Computed values

We ran GFN1-xTB (tight binding) on Si2CGe (Pm) (at 1.5 GPa) and found that its DOS near EF (about ±0.2 eV) is 0.057 states/eV per atom.
We ran r2SCAN on Ti₂SiGe (Pmmm) (+0.5% biaxial strain in the (001) plane) and found that its DOS near EF (about ±0.2 eV) is 0.534 states/eV per atom.
When HfSi (Cmmm) is calculated with PBE, the formation energy per atom is -0.45 eV per atom. Experiment gives HfSi (Pnma) a formation enthalpy of -142 kJ/mol, or -0.737 eV/atom (298 K).
When Sn₃TiO₈ (Immm) (-4.5% uniaxial strain along [100]) is calculated with r2SCAN, the computed direct band gap is 2.833 eV.
When Sn₂GeSiO₈ (Cmm2) (+1.5% biaxial strain in the (010) plane) is calculated with PBE, the strain energy is 7.724 meV atom⁻¹ and the mean in-plane stress (negative in compression) is 7.489 GPa.
We ran RPBE on VTiGe₂ (Pmm2) and found that its DOS near EF (about ±0.2 eV) is 0.664 states/eV per atom and its mean carrier speed at the Fermi energy is 3.951 10⁵ m/s.
We ran r2SCAN+rVV10 on ZnSiN₂ (R3m) (+1.5% biaxial strain in the (10-10) plane) and found that its computed direct band gap is 1.005 eV.
We ran r2SCAN on alpha-PbO₂ (Pbcn) and found that its cell volume per atom is 13.8 Å³ per atom. When it is measured, the volume is 13.49 Å³/atom (diffraction).